## AgCs₂SbCl₆ double perovskite, P = 6 GPa
DFT-r2SCAN results
unit-cell parameter a: 10.21 angstrom
ρ_calc: 4.417 g/cm^3
⟨d_NN⟩: 2.756 angstrom
minimum first-shell coordination distance d_min of Sb: 2.567 angstrom
first-shell Sb bond distance (max.): 2.567 angstrom
change in cell volume: -12.93 %
experiment: AgCs2SbCl6 (Fm-3m) at ambient pressure: a = 10.701 Å (powder X-ray diffraction)

## cassiterite (SnO₂), initially in the rutile phase
DFT-PBEsol results
unit-cell parameter a: 4.773 angstrom
length of lattice vector c: 3.217 angstrom
ρ_calc: 6.830 g/cm^3
⟨d_NN⟩: 2.067 angstrom
shortest Sn–X distance (X any atom): 2.067 angstrom
experiment: a = 4.737, c = 3.186 Å (rutile, low temperature), density = 6.9 g/cm³ (tetragonal)